Q: What does PBEsol give for CaLaPt$_{4}$ (space group F$\bar{4}$3m)?
A: The volume is 18.9 A^3/atom.

Q: What does r²SCAN+rVV10 give for AtCl$_{3}$ (space group Cmc2$_{1}$)?
A: The volume is 30.6 A^3/atom.

Task: estimate the PBEsol result for Cd$_{2}$HgSeTe$_{2}$ (space group Cm).
Answer: volume 32.2 A^3/atom

Q: What does MACE-MPA-0 (machine-learned potential) give for Ga4NAs2Sb (space group I-42m) (at 1 GPa)?
A: The volume is 21.0 A^3/atom.

Task: estimate the PBEsol result for NaAg$_{2}$BiBr$_{6}$ (space group R3).
Answer: volume 29.1 A^3/atom

Q: What does LDA give for SrIn4AgPd2 (space group Immm)?
A: The volume is 21.2 A^3/atom.

Task: estimate the AM05 result for Mg$_{3}$Pt$_{2}$Au (space group P4/mmm) (+1.5% equibiaxial strain in (110)).
Answer: volume 16.2 A^3/atom

Q: What does PET-MAD-S 1.6 (machine-learned potential) give for Lu2PdAl6 (space group P-3m1)?
A: The volume is 18.1 A^3/atom.

Q: What does MS0 give for chalcopyrite BeSiN2 (space group I-42d)?
A: The volume is 8.3 A^3/atom.
In experiments on BeSiN2 (Pna21), the volume is 8.36 Å³/atom (diffraction).

Task: estimate the HISS+SOC result for NbAu2 (space group P6/mmm).
Answer: volume 16.8 A^3/atom
Experimentally, it has a volume of 16.89 Å³/atom (diffraction).

Task: estimate the r²SCAN result for HgPb$_{3}$S$_{2}$Se$_{2}$ (space group Pmm2).
Answer: volume 27.7 A^3/atom

Q: What does vdW-DF2 give for Pt4Pd6LiCu (space group I4/mmm)?
A: The volume is 16.5 A^3/atom.